1. GeSiC$_{2}$ (#156), ε$_{biax}$ = -1% in the (0001) plane: HSE06 hybrid DFT calculated bandgap energy 2.66 eV
2. PbCdS$_{2}$ (#156): WC calculated bandgap energy 1.14 eV
3. α-quartz GeO$_{2}$ (#154): GW (G₀W₀@PBEsol) calculated bandgap energy 5.97 eV; vs observed: band gap 6.6 eV (hexagonal, quartz type)
4. ZrCoBi (#216): GGA-PBEsol calculated bandgap energy 0.98 eV
5. InGaN2 (P-4m2): GW (G₀W₀@PBE) calculated bandgap energy 0.75 eV; vs observed: In0.5Ga0.5N (alloy, wurtzite, P63mc): band gap 1.75 eV (film, 295 K, optical absorption)
6. Sr$_{3}$Ti$_{2}$SnO$_{9}$ (#123), -2.4% uniaxial strain parallel to [001]: PBE0 calculated bandgap energy 4.10 eV
7. Mg$_{3}$ZnF$_{8}$ (#65): GGA-PBE calculated bandgap energy 5.65 eV
8. CdHgSTe (#160), external pressure of 1 GPa: HSE03 calculated bandgap energy 0.00 eV
9. W$_{3}$MoS$_{3}$Se$_{5}$ (#156), -3% uniaxial strain parallel to [11-20]: HSE06@PBE calculated bandgap energy 0.84 eV
10. Mg2Zn2S3Se (P3m1), +1.6% biaxial strain in the (10-10) plane: HSE06@PBE calculated bandgap energy 2.81 eV
11. KLaTi$_{2}$O$_{6}$ (#121): GGA-PBE calculated bandgap energy 2.03 eV
12. GaP: HSE06 hybrid DFT calculated bandgap energy 2.34 eV; vs observed: band gap 2.24 eV (p-type)
13. cubic LaAlO$_{3}$ (#221), ε$_{biax}$ = +3% in the (110) plane: SCAN calculated bandgap energy 3.61 eV; vs observed: unstrained LaAlO3 (perovskite): band gap 5.6 eV (d-state bandgap)
14. diamond (C): GGA-PBEsol calculated bandgap energy 4.02 eV; vs observed: band gap 5.5 eV (diamond)
15. Ga$_{2}$Al$_{2}$As$_{3}$Sb (#6), same cell size and shape as Ga$_{2}$Al$_{2}$P$_{3}$Sb: HSE06 hybrid DFT calculated bandgap energy 1.31 eV
16. shandite-type Ni$_{3}$Sn$_{2}$S$_{2}$ (#166), external pressure of 15 GPa: GGA-PBE calculated bandgap energy 0.00 eV; vs observed: Ni3Sn2S2 (R-3m) at ambient pressure: band gap 0 eV (metallic, no gap)
17. SiGe (#156): HSEsol calculated bandgap energy 0.85 eV; vs observed: Si0.5Ge0.5 (alloy, amorphous): optical gap 1.45 eV (film, hydrogenated a-Si,Ge:H, about 50 at.% Ge, glow discharge, Tauc plot)
18. Pb2TiHfO6 (P4/mmm), at 2 GPa: LDA+U calculated bandgap energy 1.96 eV
19. InGa$_{2}$B$_{3}$N$_{6}$ (#156), external pressure of 1.5 GPa: HSE06@PBE calculated bandgap energy 1.68 eV
20. K$_{3}$Ta$_{2}$NbO$_{9}$ (#123): vdW-DF calculated bandgap energy 1.59 eV
21. Sc2GaAlO6 (Cm): GGA-PBE calculated bandgap energy 2.90 eV
22. K$_{2}$Na$_{2}$H$_{4}$SeS$_{3}$ (#8), sheared by +4.5% between the [100] and [010] axes: r2SCAN meta-GGA calculated bandgap energy 3.48 eV
23. SrZrNi$_{4}$P$_{4}$ (#12), ε$_{biax}$ = -1.5% in the (100) plane: GGA-PBEsol calculated bandgap energy 0.00 eV
24. BiSbTe3, sheet: WC calculated bandgap energy 0.37 eV
25. WMoN$_{2}$ (#194), +1.5% uniaxial strain parallel to [0001]: WC calculated bandgap energy 0.00 eV
26. In$_{3}$GaP$_{2}$As$_{2}$ (#38), external pressure of 1 GPa: GGA-PBEsol (remark: doubtful: the gap is so narrow that the bands may be crossed or inverted) calculated bandgap energy 0.14 eV
27. HfS2, sheet: HSE06@PBE calculated bandgap energy 2.26 eV
28. Rb$_{2}$AgPO$_{4}$ (#11), external pressure of 9 GPa: GGA-PBE calculated bandgap energy 2.70 eV
29. CaTiO$_{3}$ (#221), same cell size and shape as CaZrO$_{3}$: GGA-PBE calculated bandgap energy 1.56 eV; vs observed: unstrained CaTiO3 (Pnma): band gap 3.5 eV (powder)
30. Ti$_{4}$S$_{5}$Se$_{3}$ (#156), P3m1-ordered, unlike-pair fraction 30%: DFT-LDA calculated bandgap energy 0.00 eV
31. Na3As-type Li$_{3}$P, ε$_{biax}$ = +1% in the (0001) plane: GW (G₀W₀@PBEsol) calculated bandgap energy 1.52 eV
32. In$_{4}$PAs$_{3}$ (#25), ε$_{biax}$ = -2.4% in the (001) plane: r2SCAN+D3(BJ) calculated bandgap energy 0.34 eV